Formula, Space group, Case, Theory, Remark, Result, measured
cubic TiIr2Al, "Fm-3m, no. 225", -, RPA@PBEsol, doubtful: it includes the strain energy of another functional's geometry, formation energy per atom -0.91 eV atom⁻¹, -
rhombohedral CsTmS2, "R-3m, no. 166", "(0001) in-plane biaxial strain of +2%, no out-of-plane cell relaxation", r2SCANh, -, maximum local spin moment 1.819 μB, -
rhombohedral Ba2LuBiO6, "R-3, no. 148", -, SCAN, -, cell volume per atom 15.5 Å^3/atom, -
tetragonal MgAg2Sn, "P4/mmm, no. 123", -, PBEsol, -, average DOS within approximately ±0.2 eV of the Fermi level 0.313 states/eV per atom; G_VRH 23.59 GPa; E_Hill 64.44 GPa; c11 115.5 GPa; c12 55.38 GPa; c13 67.37 GPa, -
MgCdHgSe3, C2221, -, r2SCAN, -, direction-averaged hole mass m_h (harmonic mean) 0.285 mₑ; G_VRH 15.41 GPa; E_Hill 41.93 GPa; isotropic Poisson ratio (VRH) 0.360; longitudinal wave velocity of the polycrystalline aggregate 3.537 km s⁻¹, -
orthorhombic Zr2Ti4GeAs2, "Amm2, no. 38", P = 4.5 GPa, PBEsol, -, calculated energy gap 0.00 eV, -
BaMoO4, I41/a, at 16 GPa, DSH, -, calculated energy gap 6.65 eV, "BaMoO4 (scheelite, I41/a) at ambient pressure: optical gap 4.47 eV (powder, ball-milled 30 min at 850 rpm, crystallite size 27 nm, UV-Vis absorption)"
triclinic C18H12N4, "P-1, no. 2", -, r2SCAN+D3(BJ), doubtful, direction-averaged hole mass m_h (harmonic mean) 0.780 mₑ, -
Hf3ZrIn2C2, P-3m1, P-3m1 order with 17% unlike pairs, r2SCAN, -, cell volume per atom 17.7 Å^3/atom, -
PoBiBr, P3m1, "+3% uniaxial strain along [11-20], other dimensions held", r2SCAN+D3(BJ), -, median of the energy distribution of optical transitions 3.315 eV; total energy per atom referenced to zero strain 4.885 meV per atom; stress along the uniaxial loading direction (positive for tension) 1.482 GPa, -
ZrPo, P63/mmc, "+1.5% uniaxial strain along [1-100], other dimensions held", LDA, -, minimum optical phonon frequency ω_min at the Γ point (imaginary modes negative) 94.60 1/cm, -
Nb2Fe7, Fmmm, -, r2SCAN, doubtful: it includes the strain energy of another functional's geometry, formation energy per atom 0.03 eV atom⁻¹, -
La2Ru3CoPb4, P-4m2, -, HSE06, -, formation energy per atom -0.02 eV atom⁻¹, -
tetragonal K4TaNb3N8, "P-4, no. 81", -, r2SCAN, -, unit-cell parameter a 5.838 Å; lattice parameter c 8.604 Å; volumetric mass density 4.123 g/cm3; mean nearest-neighbor separation 2.172 Å, -
orthorhombic Cr2B, "Fddd, no. 70", +2.4% (001) biaxial strain, HSE06, -, cell volume per atom 9.4 Å^3/atom, unstrained Cr2B (I4/mcm): volume 9.67 Å³/atom (diffraction)
rhombohedral In2AsSb, "R3m, no. 160", -, LDA, -, formation energy per atom -0.14 eV atom⁻¹, -
tetragonal Ti2MnIr2PdMg2, "P-4m2, no. 115", -, PET-OMat-S (machine-learned potential), -, minimum optical phonon frequency ω_min at the Γ point (imaginary modes negative) 102.0 1/cm, -
orthorhombic BaCa3S4, "Cmmm, no. 65", -, MS-PBEl, -, cell volume per atom 26.4 Å^3/atom, -
trigonal VSn2PtSe8, "P3m1, no. 156", "ε = +1.6% along [0001], all other strain components zero", HSEsol, -, calculated energy gap 0.00 eV, -
hexagonal Eu3Fe2C6, "P6_3/m, no. 176", -, PBE+U, -, cell volume per atom 13.9 Å^3/atom, -
triclinic Cu3AgHf2S4Se2, "P1, no. 1", -, PET-OMat-S (machine-learned potential), -, bulk modulus B 60 GPa, -
orthorhombic Ta3CoAu2Zn6, "Cmmm, no. 65", -, PET-OMat-S (machine-learned potential), not the ground state, G_VRH 50.30 GPa; E_Hill 134.3 GPa; isotropic Poisson ratio (VRH) 0.335; longitudinal wave velocity of the polycrystalline aggregate 4.046 km s⁻¹; v_t (polycrystal) 2.017 km s⁻¹; elastic Debye temperature θ_D 270.0 K, -
cubic KVBr6, "F-43m, no. 216", -, PBEsol, -, cell volume per atom 32.0 Å^3/atom, -
Ni5Ag4, I4/m, -, r2SCAN, -, volumetric mass density 9.600 g/cm3; mean nearest-neighbor separation 2.481 Å; unit-cell parameter a 9.473 Å; lattice parameter c 2.794 Å; first-shell ⟨d⟩ at the Ni site 2.602 Å, -
monoclinic Pb3S2Se, "C2/c, no. 15", -, PBEsol, -, unit-cell parameter a 7.309 Å; b-axis lattice constant 12.68 Å; lattice parameter c 7.313 Å; volumetric mass density 7.950 g/cm3; mean nearest-neighbor separation 2.953 Å; cell angle beta (conventional cell) 109.5 degrees, -
monoclinic AsS, "C2/c, no. 15", P = 4.5 GPa, r2SCAN+D3(BJ), -, calculated energy gap 1.33 eV, "AsS (realgar, P21/c) at ambient pressure: band gap 2.5 eV"
Pd9AgBi2, P4/mmm, -, PET-MAD-S 1.6 (machine-learned potential), -, minimum optical phonon frequency ω_min at the Γ point (imaginary modes negative) 52.22 1/cm, -
rhombohedral Co4P4Se3S, "R3, no. 146", at the lattice parameters of Rh4P4Se3S, HSEsol, -, calculated minimum direct energy gap 1.952 eV, -
orthorhombic MoIr2Co, "Ama2, no. 40", [100] axis strained uniaxially by +2%, PBEsol, -, net spin moment 0.09 μB/atom, -
monoclinic BaCuSbTe3, "P2_1/m, no. 11", -, SG4, -, electron band mass 0.19 mₑ, -
cubic NpOs2, "Fd-3m, no. 227", -, PBEsol, -, bulk modulus B 250 GPa, -
trigonal Mg3Se2Te, "P3m1, no. 156", -, PBEsol, -, formation energy per atom -1.06 eV atom⁻¹, -